Ca2MnO3 (calcium manganese oxide) [C2/m] (double counting: following, kelvin: 600) was studied in PBEsol+DMFT at 600 K, where its relative DMFT spectral weight of the magnetic ions at the poorer gap edge (taken as 0 for no gap or a gap set by a wide band) equals 9 % and its average long-lived magnetic moment of the Mn atoms from DMFT equals 4.9 μB.
Within r²SCAN, AgPbCuMn2Te4 [Cmc2_1] is found to have a volume per atom of 29.7 A^3/atom.
Within r²SCAN, WMoSi4 [Cccm] is found to have a magnetization M of 0.00 μ_B/atom.
Within r²SCAN, K4Au7Ge2 (potassium gold germanide) [R-3m] is found to have a calculated bandgap of 0.00 eV.
the Ru-Fe-Ga compound Ru2FeGa [P4/mmm] was studied in r²SCAN, where its magnetization M equals 0.00 μ_B/atom.
SrCaAl4O8 [Imm2] was studied in r²SCAN, where its r2SCAN high-frequency relative permittivity equals 2.84.
Within r²SCAN, the Th-Rh-Cd-Pb compound Th3Rh2CdPb3 [P6_3mc] is found to have a magnetization M of 0.00 μ_B/atom.
TaSbO3 [C2/m] was studied in r2SCAN+D4, where its volume per atom equals 17.2 A^3/atom.
Mg3Hf2O7 (magnesium hafnium oxide) [P-1] was studied in HSEsol, where its formation energy from the elements equals -3.20 eV/atom.
Within r2SCAN0, RbCaAlF6 (rubidium calcium aluminum fluoride) [F-43m] is found to have a calculated bandgap of 10.86 eV.
KNiCl3 (potassium nickel chloride) [Pm-3m] was studied in r2SCAN+rVV10, where its volume per atom equals 21.7 A^3/atom. Measurements on KNiCl3 (P63cm) find a volume of 23.80 Å³/atom (diffraction).
CuSeO4 [Cmcm] was studied in r²SCAN, where its specific capacity Q at full Li insertion equals 126 mAh/g and its average Li intercalation voltage equals 3.03 V.
Li5ZnSnSb [R3m] was studied in r2SCAN+rVV10, where its theoretical density equals 4.14 g/cm3, its E_hull (compound itself excluded from the hull) equals 27 meV atom⁻¹ and its E_coh equals 2.52 eV/atom.
Within r2SCAN+U, MgMn2Cl6 (magnesium manganese chloride) [P4_2/mnm] is found to have a theoretical density of 2.83 g/cm3 and an E_hull (compound itself excluded from the hull) of 21 meV atom⁻¹.
fergusonite TmNbO4 was studied in GGA-PBE, where its theoretical density equals 7.39 g/cm3 and its E_hull (compound itself excluded from the hull) equals -85 meV atom⁻¹.
Within r2SCAN+rVV10, the Gd-Mg-Au compound GdMgAu2 [Fm-3m] is found to have a G of 8 GPa and a Young's modulus of 24 GPa.
Co2BeSi (cobalt beryllium silicide) [P2_1] was studied in r²SCAN, where its formation energy from the elements equals -0.31 eV/atom.
WC-type CrC [P-6m2] was studied in r²SCAN, where its calculated bandgap equals 0.00 eV.
TlCa2IrO6 (thallium calcium iridium oxide) [C2/m] was studied in r²SCAN, where its formation energy from the elements equals -1.80 eV/atom.
Within r2SCAN+rVV10, Na2PtSe2 (sodium platinum selenide) [Immm] is found to have a volume per atom of 22.0 A^3/atom.
Within r2SCAN+rVV10, TlCu4Br5 (thallium copper bromide) [P-4m2] is found to have a magnetization M of 0.00 μ_B/atom.
Mn2SnO6 (manganese tin oxide) [P4_2/mnm] was studied in r2SCAN+rVV10, where its theoretical density equals 5.95 g/cm3, its E_hull (compound itself excluded from the hull) equals 50 meV atom⁻¹ and its E_coh equals 5.04 eV/atom.
Ce2(CN2)N2 [C2/m] (no spin) was studied in r2SCAN+rVV10, where its theoretical density equals 5.86 g/cm3 and its E_coh equals 6.29 eV/atom.
Within HSE, Rh2O3(II)-type Fe2O3 is found to have a maximum atomic magnetic moment μ_max of 3.94 μB, a saturation magnetic polarisation J_s of 0.00 T and an energy of the lowest non-ferromagnetic order relative to the ferromagnetic state of -206 meV per magnetic atom. As measured, Fe2O3 (α, corundum, R-3c) has an ordered moment of 5 μB (for Fe). As measured, Fe2O3 (γ) has a saturation magnetisation of 0.478 T (298 K).
EuMoO4Cl [P-1] was studied in r²SCAN, where its volume per atom equals 18.2 A^3/atom.
TlHgF3 [Cmcm] was studied in r²SCAN, where its theoretical density equals 8.68 g/cm3, its E_hull (compound itself excluded from the hull) equals 30 meV atom⁻¹ and its E_coh equals 2.76 eV/atom.
Within r²SCAN, CsAlMo2O8 (cesium aluminum molybdenum oxide) [P-3m1] is found to have a theoretical density of 3.66 g/cm3, an E_hull (compound itself excluded from the hull) of -21 meV atom⁻¹ and an E_coh of 5.64 eV/atom.
Within r²SCAN, the Ni-Cu-Zn compound Ni2CuZn [P4/mmm] is found to have a magnetization M of 0.00 μ_B/atom.
Within r2SCAN+rVV10, CsI2Br [Pnma] is found to have a magnetization M of 0.00 μ_B/atom.
Within r²SCAN, Ag3Ta4O12 (silver tantalum oxide) [Im-3] is found to have a maximum atomic magnetic moment μ_max of 0.18 μB, a saturation magnetic polarisation J_s of 0.05 T, an absolute DOS spin polarization at E_F of 100 % and an energy of the lowest non-ferromagnetic order relative to the ferromagnetic state of 2 meV per magnetic atom.
Within HSE, K3AuPb4 [Pmmn] is found to have a calculated bandgap of 0.44 eV.
Within r²SCAN, FeTiN2 (iron titanium nitride) [R-3m] is found to have a magnetization M of 0.00 μ_B/atom.